Simulation summary

1. Co5Si [P4/mmm]: PET-OMat-S (machine-learned potential) modulus of rigidity (Hill average) 90.83 GPa, Young's modulus (Voigt–Reuss–Hill average) 236.4 GPa, C11 307.5 GPa, C12 105.9 GPa, C13 179.1 GPa, C33 243.4 GPa
2. CaY₂Cu₂Al₇ [C2/m, No. 12], neutral C interstitial (Cᵢ), vs. pure elements, 36 atoms/cell: LDA (remark: doubtful: it includes the strain energy of another functional's geometry) E_f 1.46 eV
3. Ti₃Ni [Cmcm, No. 63]: r2SCAN ΔEf -0.15 eV atom⁻¹
4. CaZnPtGe2 [I-4m2], (100) surface, 6.2 Å film: HSE06 (remark: doubtful) mean density of states in a window of roughly ±0.2 eV centred on EF 0.282 states/eV per atom
5. GeSi₆C [Amm2, No. 38]: HSE06 mean density of states in a window of roughly ±0.4 eV centred on EF 0.051 states/eV per atom
6. LuPdAl [P-62m], (10-10) surface, 6.2 Å film: r2SCAN vacuum work function 3.16 eV
7. ThIn₂PbTe₄ [P2/m, No. 10], I replacing Te (I(Te)) (next to 3 In, 2 Pb and 1 Th), substitution level 1/16: TM (remark: doubtful) total magnetic moment per cell 0.167 μ_B, maximum local spin moment 0.029 μ_B
8. BaIrIn₄ [Pmma, No. 51]: r2SCAN a-axis length 8.690 angstrom, length of lattice vector b 4.434 angstrom, lattice constant c 7.994 angstrom; vs expt.: a = 8.642, b = 4.396, c = 7.906 Å (273 K, diffraction, on the paper's own axes)
9. A15 Nb3Sn [Pm-3n], Pt substituting for Nb, 1 in 24: r2SCAN mean density of states in a window of roughly ±0.4 eV centred on EF 0.904 states/eV per atom
10. MnZnCr₄S₈ [F4̄3m, No. 216], neutral antisite Zn on the Cr sublattice (Zn(Cr)), 28-atom simulation cell: rMS-RPBEl (remark: doubtful: the moment doesn't fit the electron count, so bands are partly filled on this k-mesh) total magnetic moment per cell 11.78 μ_B, maximum local spin moment 4.121 μ_B
11. ErOs₂Si₂ [I4/mmm, No. 139], (100) face, 4.1-Å-thick slab: PBEsol avg. NN distance rNN 2.518 angstrom, vertical distance between the film's topmost and bottommost nuclei 2.798 angstrom, minimum atomic pair distance r_min 2.437 angstrom
12. Ca2CdAs2 [Cmc21], (110) surface, 12.4 Å film: HSEsol calculated band-gap energy 1.23 eV; vs expt.: bulk Ca2CdAs2 (Cmc21): band gap 1.0 eV (UV/vis absorption)